Calculated properties

Within MACE-MPA-0 (machine-learned potential), tetragonal Cs3Au2Br (space group No. 123) is found to have an incompressibility of 12 GPa. Within PET-MAD-S 1.6 (machine-learned potential), rhombohedral Zr3Ge3N8 (space group No. 166) is found to have an incompressibility of 211 GPa. Within HSE06, orthorhombic Ta3Cr (space group No. 71) is found to have a N(E) within ~0.2 eV of E_F of 0.677 states/eV per atom and a mean carrier speed at the Fermi energy of 5.031 10⁵ m/s. Within r2SCAN+D3(BJ), rhombohedral tin disulfide (space group No. 166) is found to have an a of 3.659 Å, a cell parameter along the c axis of 53.60 Å, a ρ of 4.396 g/cm^3, an average nearest-neighbour interatomic distance of 2.569 Å, a shortest Sn–neighbor distance in the first coordination shell of 2.569 Å and a maximum distance from Sn to its first-shell neighbors of 2.569 Å. Experiment gives SnS2 (R-3m) a = 3.64, c = 53 Å (rhombohedral R-3m). Experiment gives SnS2 (berndtite, P-3m1) a density of 4.5 g/cm³ (synthetic). Within PET-MAD-S 1.6 (machine-learned potential), tetragonal V2MoPd (space group No. 123) is found to have a ΔE_f of -0.17 eV per atom. MnFeZn4 (space group P4/mmm) was studied in TM, where its N(E) within ~0.2 eV of E_F equals 0.545 states/eV per atom, its spin polarization near the Fermi level equals -29.50 % and its maximum local spin moment equals 3.073 Bohr magnetons. rhombohedral Zn5STe4 (space group No. 160) was studied in PET-MAD-S 1.6 (machine-learned potential), where its stiffness matrix element C44 equals 23.21 GPa, its Hill-averaged Poisson ratio equals 0.283, its longitudinal sound velocity v_l (polycrystalline) equals 3.961 km/s, its transverse acoustic velocity v_T in polycrystalline form equals 2.179 km/s and its Debye temperature Θ_D from the average sound velocity equals 241.9 K. Within PBEsol, Ti2GaAl3 (space group R-3m) is found to have a stiffness matrix element C44 of 96.04 GPa, a Hill-averaged Poisson ratio of 0.180, a longitudinal sound velocity v_l (polycrystalline) of 7.488 km/s, a transverse acoustic velocity v_T in polycrystalline form of 4.676 km/s and a Debye temperature Θ_D from the average sound velocity of 615.6 K. orthorhombic Rb2Ag2TiSe4 (space group No. 21) was studied in AM05, where its volume per atom equals 29.3 Å3/atom. rhombohedral Zn2Pb2SnS5 (space group No. 160) was studied in HSE06, where its theoretical minimum direct energy gap equals 0.910 eV. Within PBEsol, monoclinic K2MgGeSe3S (space group No. 8) is found to have a static ε_r of 8.8. trigonal Ga4Al2PSb5 (space group No. 156) was studied in SevenNet-0 (machine-learned potential), where its minimum optical phonon frequency ω_min at the Γ point (imaginary modes negative) equals 26.88 cm^-1. Y2W2O9 (space group P-1) was studied in PBEsol, where its a equals 6.623 Å, its cell parameter along the b axis equals 6.969 Å, its cell parameter along the c axis equals 7.293 Å, its ρ equals 7.258 g/cm^3 and its average nearest-neighbour interatomic distance equals 1.915 Å. orthorhombic CsMgAgSe2 (space group No. 67) was studied in N12, where its ΔE_f equals -0.83 eV per atom. rhombohedral CaAg2Au3 (space group No. 160) was studied in r2SCAN, where its ρ equals 11.82 g/cm^3, its average nearest-neighbour interatomic distance equals 2.908 Å, its a equals 5.513 Å, its cell parameter along the c axis equals 13.55 Å, its Au–neighbour distance averaged over the 6 closest atoms equals 2.759 Å and its Ag–neighbour distance averaged over the 6 closest atoms equals 2.998 Å. monoclinic Fr2Rb2Cu3AgTe4 (space group No. 8) was studied in r2SCAN, where its electron effective mass equals 0.12 m_0. zinc-blende magnesium selenide (space group No. 216) was studied in r2SCAN+rVV10, where its theoretical E_gap equals 3.31 eV. In experiments on it, the band gap is 4.05 eV (zinc blende, 300 K). hexagonal Fe3Sn (+1% uniaxial strain along [1-100]) was studied in HSE06, where its N(E) within ~0.2 eV of E_F equals 0.315 states/eV per atom, its spin polarization near the Fermi level equals -23.52 %, its maximum local spin moment equals 3.082 Bohr magnetons, its strain energy E_s equals 0.492 meV per atom and its uniaxial tensile stress (negative in compression) equals 1.079 GPa. Experiment gives unstrained Fe3Sn (D0_19, P63/mmc) an ordered moment of 2.27 μB (for Fe, 77 K). cubic double perovskite strontium aluminum niobate was studied in r2SCAN+D3(BJ)-ATM, where its volume per atom equals 11.7 Å3/atom. Within PBEsol, LuPdCuSn (space group F-43m) is found to have a stiffness matrix element C44 of 51.05 GPa, a Hill-averaged Poisson ratio of 0.383, a longitudinal sound velocity v_l (polycrystalline) of 3.817 km/s, a transverse acoustic velocity v_T in polycrystalline form of 1.660 km/s and a Debye temperature Θ_D from the average sound velocity of 214.9 K. B27 iron monoboride was studied in r2SCAN+rVV10, where its volume per atom equals 8.1 Å3/atom. Experiment gives it a volume of 8.23 Å³/atom (300 K, diffraction). Within GW (G0W0 from r2SCAN), trigonal InGaAl4N6 (space group No. 156) is found to have a theoretical E_gap of 2.75 eV. Within PBEsol, titanium nitride (+1% biaxial strain in the (001) plane) is found to have an in-plane ρλ product of 6.075 10⁻¹⁶ Ω m², an out-of-plane (c-axis) ρλ product of 5.935 10⁻¹⁶ Ω m², a strain energy E_s of 4.160 meV per atom and a mean biaxial stress (tension positive) of 6.908 GPa. Within r2SCAN+rVV10, Ni6Ga4AlIn (space group I4/mmm) is found to have a volume per atom of 12.3 Å3/atom. orthorhombic Ti3Te (space group No. 63) was studied in PBEsol, where its volume per atom equals 17.9 Å3/atom. Within PBEsol, orthorhombic Sc2TiPd3 (space group No. 65) is found to have a volume per atom of 16.8 Å3/atom. tetragonal LiNaAlGaS4 (space group No. 82) was studied in PET-OMat-S (machine-learned potential), where its stiffness matrix element C44 equals 26.81 GPa, its frequency of the highest optical mode at Γ in the computed cell equals 425.4 cm^-1, its excess enthalpy over a mechanical mixture of I-4 LiNaAl2S4 and I-4 LiNaGa2S4 equals 1.762 meV per atom, its Hill-averaged Poisson ratio equals 0.321, its longitudinal sound velocity v_l (polycrystalline) equals 5.091 km/s and its transverse acoustic velocity v_T in polycrystalline form equals 2.616 km/s. Ca2P2O7 (space group C2/m) was studied in TPSS, where its direction-averaged hole mass m_h (harmonic mean) equals 2.607 m_0. Within PBEsol+DMFT, orthorhombic Ca2Co4B4ON (space group No. 65) (+2.4% uniaxial strain along [100], other dimensions held) is found to have a largest lasting magnetic moment of any d shell in the paramagnetic regime of 0.188 Bohr magnetons, a maximum short-time (τ = 0) d-shell moment of 1.411 Bohr magnetons and a mass enhancement factor of 1.464. Within r2SCAN, monoclinic La2Rh2Ag (space group No. 10) (+2.4% biaxial strain in the (001) plane) is found to have an a of 4.122 Å, a cell parameter along the b axis of 3.974 Å, a cell parameter along the c axis of 7.700 Å, a ρ of 8.079 g/cm^3, an average nearest-neighbour interatomic distance of 2.802 Å and a shortest La–neighbor distance in the first coordination shell of 2.926 Å. Within LDA, rhombohedral Zr3BN (space group No. 155) is found to have a N(E) within ~0.2 eV of E_F of 0.618 states/eV per atom. orthorhombic BiSbO3 (space group No. 33) (+3% uniaxial strain along [100]) was studied in PBE0-1/3, where its theoretical minimum direct energy gap equals 4.641 eV.